Simulation summary

PbCdS2 in P3m1 was studied in r²SCAN, where its mean atomic volume equals 29.9 Å3/atom.
tetragonal La₂RhPt₃Sn₄ in P4̄m2, tetragonal was studied in GGA-PBEsol, where its mean atomic volume equals 22.0 Å3/atom.
Mn6Te5S in R32 was studied in HSE (remark: not the ground state; doubtful: it relaxed to a cell whose proportions differ from the given one's by over 8%), where its mean atomic volume equals 24.5 Å3/atom.
cubic SmIr₃B in Pm3̄m, cubic was studied in GGA-PBEsol, where its mean atomic volume equals 14.9 Å3/atom.
Within r²SCAN, monoclinic Ba₂SrIn₂As₄ in C2/m, monoclinic is found to have a mean atomic volume of 30.4 Å3/atom.
BaPtBiO6 in P-31c was studied in r²SCAN, where its mean atomic volume equals 16.5 Å3/atom.
rhombohedral Cd₇BeS₇Se in R3m, rhombohedral was studied in GGA-PBEsol, where its mean atomic volume equals 23.8 Å3/atom.
Within GGA-PBEsol, Hf2Ga3 in Cmcm (-0.75% uniaxial strain along [010]) is found to have a mean atomic volume of 17.4 Å3/atom. In the lab, unstrained Hf2Ga3 (Fdd2) shows a volume of 17.53 Å³/atom (diffraction).
tetragonal BeMg₃S₄ in I4̄2m, tetragonal was studied in r²SCAN, where its mean atomic volume equals 20.3 Å3/atom.
Within GGA-PBEsol, Al7Sb5As2 in R3m (-1% biaxial strain in the (0001) plane) is found to have a mean atomic volume of 27.1 Å3/atom.
Within BEEF-vdW, Hf2MnNi2 in Immm is found to have a mean atomic volume of 15.8 Å3/atom.
Within SevenNet-0 (machine-learned potential), orthorhombic NbCo₆Ti₅ in Cmmm, orthorhombic is found to have a mean atomic volume of 13.5 Å3/atom.